DFT results

## MgSeTe₂Zn₂ (space group P3m1)
PBE results
bulk modulus B: 42 GPa

## Co₂NiPd (space group P2₁/m)
PBEsol results
⟨d⟩ from the Pd site to its 12 NNs: 2.592 Å

## ordered Sn₀.₅Si₀.₅O₂ (space group Pmma), at 4.5 GPa
PBE results
atomic volume: 21.7 Å^3/atom

## L10 MnPt
PBEsol results
remark: not the ground state
N(E) within ~0.2 eV of E_F: 0.385 states/eV per atom
average electron speed at the Fermi level: 6.064 10⁵ m/s
spin polarization around the Fermi energy: -5.27 %
maximum local spin moment: 4.146 μB
measured: ordered moment = 4.3 μB (powder, for Mn, 295 K, neutron diffraction)

## AgAu₃In (space group P3m1), -1% biaxial strain in the (0001) plane
LDA results
N(E) within ~0.2 eV of E_F: 0.327 states/eV per atom
strain energy: 2.319 meV/atom
⟨σ_∥⟩ (tension positive): -1.946 GPa

## I₆PbTi (space group R3)
vdW-DF2 results
bulk modulus B: 17 GPa

## Pb2SnTiO6 (space group P4/mmm)
PBE+rVV10L+U results
calculated minimum direct band gap: 2.241 eV

## ordered Cd₀.₂₅Zn₀.₂₅Hg₀.₅Te (space group P4̄2m)
LDA results
atomic volume: 31.8 Å^3/atom

## AsKMg (space group P4/nmm)
r2SCAN results
calculated minimum direct band gap: 1.830 eV

## OZn, +1.5% biaxial strain in the (0001) plane
WC results
atomic volume: 12.0 Å^3/atom
measured: unstrained OZn (P63mc): volume = 11.90 Å³/atom (298 K, diffraction)

## rhombohedral BaO₃Ti, -1.5% biaxial strain in the (0001) plane
PBE results
atomic volume: 13.2 Å^3/atom
measured: unstrained BaO3Ti (R3m): volume = 12.84 Å³/atom (diffraction)

## quartz (O₂Si) (space group P3₂21), at 3 GPa
PBEsol results
change in cell volume: -7.531 %

## ReSTe (space group R3m)
rev-vdW-DF2 results
N(E) within ~0.2 eV of E_F: 0.783 states/eV per atom
average electron speed at the Fermi level: 3.002 10⁵ m/s

## rock salt NSc, +2.25% shear strain between [110] and [001]
r2SCAN results
strain energy: 3.228 meV/atom
shearing stress: 4.012 GPa

## S₂Ti (space group P3̄m1), +3% biaxial strain in the (0001) plane, other dimensions held
LDA results
remark: without LO-TO splitting
maximum zone-center phonon frequency (no LO-TO splitting): 355 1/cm

## Pd3NiGe2Si2 (space group Pm)
MACE-MPA-0 (machine-learned potential) results
formation energy from the elements: -0.45 eV per atom

## C₂CaHfNi₂ (space group P4̄m2)
LDA results
atomic volume: 13.6 Å^3/atom

## CO₈Si₂Sn (space group C2)
PBE results
formation energy from the elements: -1.90 eV per atom

## ordered Hf₀.₅Zr₀.₂₅Ti₀.₂₅O₂ (space group P4̄2m), -1.5% biaxial strain in the (001) plane
PBE results
calculated band gap: 3.30 eV

## monoclinic O₂Zr (space group P2₁/c), +3% biaxial strain in the (001) plane
PBEsol results
strain energy: 24.33 meV/atom
⟨σ_∥⟩ (tension positive): 10.86 GPa

## ordered Mg₀.₅Zn₀.₅O (space group C2/m)
r2SCAN+D3(BJ)-ATM results
calculated minimum direct band gap: 2.793 eV
measured: Mg0.5Zn0.5O (alloy, P63mc): band gap = 4.5 eV (film)

## FeIr3Ni2 (space group P3m1)
PBEsol results
N(E) within ~0.2 eV of E_F: 1.466 states/eV per atom

## Na2CoRuO4 (space group C2/m), +2.4% biaxial strain in the (100) plane
r2SCAN results
net magnetization: 0.62 μB/atom

## MgN₂Si (space group R3m), -3% biaxial strain in the (0001) plane
rSCAN results
strain energy: 27.74 meV/atom
⟨σ_∥⟩ (tension positive): -14.47 GPa